Calculated properties

When Ga5InAs6 [P3m1] is calculated with GFN1-xTB (tight binding), the elastic tensor component C$_{44}$ is 20.69 GPa, the isotropic Poisson ratio (VRH) is 0.329, the estimated Vickers hardness (empirical correlation) is 3.377 GPa, the polycrystalline longitudinal sound velocity is 4.108 km/s, the transverse sound velocity v$_{t}$ of the polycrystalline aggregate is 2.072 km/s and the Debye characteristic temperature from elastic data is 238.9 K.

We ran DFT (PBEsol) on InY$_{2}$ [P6$_{3}$/mmc] and found that its length of lattice vector a is 5.318 Å, its lattice parameter c is 6.638 Å, its volumetric mass density is 5.977 g/cm3 and its mean nearest-neighbor separation is 3.153 Å. In experiments on it, a = 5.37, c = 6.79 Å (diffraction).

We ran PET-OMAD-S (machine-learned potential) on Cd$_{3}$Mg$_{3}$SSe$_{5}$ [P3m1] and found that its shear modulus (VRH average) is 13.44 GPa, its Hill Young's modulus E$_{H}$ is 36.98 GPa, its elastic tensor component C$_{11}$ is 68.77 GPa, its elastic tensor component C$_{12}$ is 43.95 GPa, its elastic tensor component C$_{13}$ is 36.69 GPa and its elastic tensor component C$_{33}$ is 75.50 GPa.

When CaO$_{6}$PbTi$_{2}$ [Pmm2] is calculated with MACE-MPA-0 (machine-learned potential) (remark: doubtful: it relaxed to a cell whose proportions differ from the given one's by over 8%), the bulk elastic modulus is 78 GPa.

When CdMnTe$_{2}$ [I$\bar{4}$2d] is calculated with HSE06 hybrid DFT (remark: not the ground state), the largest atomic spin magnetic moment is 4.510 μB.

We ran DFT (PBE) on trimagnesium dibismuthide (Mg$_{3}$Bi$_{2}$) [P$\bar{3}$m1] (fixed Mg$_{3}$Sb$_{2}$ cell) (remark: doubtful) and found that its shear modulus (VRH average) is 17.23 GPa, its Hill Young's modulus E$_{H}$ is 46.57 GPa, its elastic tensor component C$_{11}$ is 74.23 GPa, its elastic tensor component C$_{12}$ is 52.31 GPa, its elastic tensor component C$_{13}$ is 32.94 GPa and its elastic tensor component C$_{33}$ is 85.04 GPa. Experiment gives unstrained Mg3Bi2 (P-3m1) a shear modulus of 13.4 GPa (resonant ultrasound spectroscopy) and a Young's modulus of 36 GPa (by resonant ultrasound spectroscopy).

When CdZnSe2 [R3m] (+4.5% biaxial strain in the (0001) plane) is calculated with PW91, the frequency of the lowest Γ-point optical mode (negative values denote imaginary frequencies) is 40.87 cm-1.

We ran DFT (PBEsol) on Ge$_{2}$Pd$_{3}$PtSi$_{2}$ [Amm2] (remark: doubtful: it includes the strain energy of another functional's geometry) and found that its formation enthalpy is -0.5 eV/atom.

We ran DFT (PBE) on N$_{3}$NbTaZr [Imm2] (-0.5% uniaxial strain parallel to [100]) and found that its near-Fermi-level density of states (DOS, window half-width ≈ 0.2 eV) is 0.378 states/eV per atom, its energy relative to the unstrained structure is 0.303 meV atom⁻¹ and its uniaxial normal stress (compression negative) is -1.778 GPa.

When Ba$_{2}$O$_{6}$SrW [R$\bar{3}$] is calculated with DFT (PBEsol), the length of lattice vector a is 6.108 Å, the lattice parameter c is 14.49 Å, the volumetric mass density is 6.833 g/cm3 and the mean nearest-neighbor separation is 2.127 Å.

When BiGe$_{2}$Sb$_{3}$Te$_{8}$ [R3m] (biaxial ε$_{∥}$ = +0.75%, (0001) plane) is calculated with rev-vdW-DF2, the strain along the (0001) plane normal is -0.838 %.

When MgS$_{3}$SeZn$_{3}$ [Pm] is calculated with DFT (PBE), the effective mass of electrons is 0.17 m₀.